monoclinic BaOCl (space group C2/m, No. 12) was studied in PBEsol+D3 (remark: without LO-TO splitting), where its ω_max(Γ) equals 828 cm⁻¹.

Within MACE-MPA-0 (machine-learned potential), V2Ta3 (space group R-3m) is found to have a c44 of 49.04 GPa, a Hill-averaged Poisson ratio of 0.391, a longitudinal sound speed in the polycrystalline material of 4.247 km/s, a speed of sound (shear waves, polycrystal) of 1.795 km/s and a Debye temperature (elastic) of 238.1 K.

As measured, unstrained FeNi (P4/mmm) has a volume of 11.49 Å³/atom (diffraction). Within r²SCAN, L10 FeNi (+1% biaxial strain in the (110) plane) is found to have a cell volume per atom of 11 Å3/atom.

Measurements on unstrained Nb2O5 (C2/m) find a volume of 14.64 Å³/atom (diffraction). R-Nb2O5 (space group C2/m) (-3% uniaxial strain along [001]) was studied in GGA-PBEsol, where its cell volume per atom equals 14 Å3/atom.

Within HSE06, monoclinic CdZnMgSe3 (space group P2_1, No. 4) (remark: doubtful: it includes the strain energy of another functional's geometry) is found to have an E_mix (ref. MgZn2Se3 and MgCd2Se3, both Cmc21) of 1.604 meV atom⁻¹.

RbSbTe2 (space group R-3m) was studied in r²SCAN, where its CBM effective mass equals 0.16 mₑ.

monoclinic Zn2Be2TeSe3 (space group Pm, No. 6) was studied in r2SCAN+D3(BJ)-ATM, where its mh* (harmonic average over directions) equals 0.357 mₑ.

Cu2TeBr6 (space group R-3) was studied in HSE06+D3 (remark: without LO-TO splitting), where its ω_max(Γ) equals 192 cm⁻¹.